Calculated properties

When CdI2-type iron dibromide (P-3m1) is calculated with rev-vdW-DF2, the DOS near EF (about ±0.2 eV) is 0.942 states/eV per atom, the average band velocity magnitude at EF is 1.229 10⁵ m/s, the spin polarisation near the Fermi level is -100 % and the largest atomic spin magnetic moment is 3.451 μB. Measurements on FeBr2 (P-3m1) find an ordered moment of 4.4 μB (CdI2-type, for Fe).

We ran DFT-r2SCAN on monoclinic GaB2N2Sb (Cm) and found that its DOS near EF (about ±0.2 eV) is 0.229 states/eV per atom.

We ran DFT-PBE on rhombohedral YAlPAs (R3m) and found that its average volume per atom is 26.8 Å3/atom.

We ran DFT-PBE on rhombohedral GaAlO3 (R-3c) and found that its calculated min. direct gap is 3.074 eV. In experiments on GaAlO3 (alloy, R-3c), the band gap is 6.45 eV (film, XPS energy-loss onset).

We ran DFT (LDA) on orthorhombic ordered Zr0.5Ti0.5Si (Pmmn) (under 12 GPa) and found that its DOS near EF (about ±0.2 eV) is 0.365 states/eV per atom.

We ran DFT-r2SCAN on alpha-cristobalite silicon(IV) oxide (P4_12_12) and found that its average volume per atom is 14.3 Å3/atom. Experiment gives it a volume of 14.27 Å³/atom (diffraction).

We ran DFT-r2SCAN on Sn2SiGeO8 (Pmmm) and found that its calculated min. direct gap is 1.851 eV.

We ran rVV10 on a sheet of HfSnS4 and found that its electron affinity is 6.40 eV.

We ran MACE-MPA-0+D3(BJ) (machine-learned potential) on cubic Ca2Nb2O7 (calcium pyroniobate) (Fd-3m) (+1% biaxial strain in (110), no Poisson relaxation) and found that its elastic strain energy is 2.785 meV/atom and its average in-plane normal stress (+ tensile, − compressive) is 3.290 GPa.

When trigonal Sn4GeS5Se5 (P3m1) ([11-20] axis strained uniaxially by -1%) is calculated with PBE+D3(BJ), the mean lateral strain ε_lat is 0.366 %.

When tetragonal ordered Zn0.5Hg0.5S (P-4m2) is calculated with r²SCAN+D4, the calculated band gap is 0.94 eV.

When a two-dimensional (2D) nanosheet of HgSiCSe (ε_biax = +6% in plane) is calculated with WC, the DOS near EF (about ±0.2 eV) is 0.355 states/eV per atom.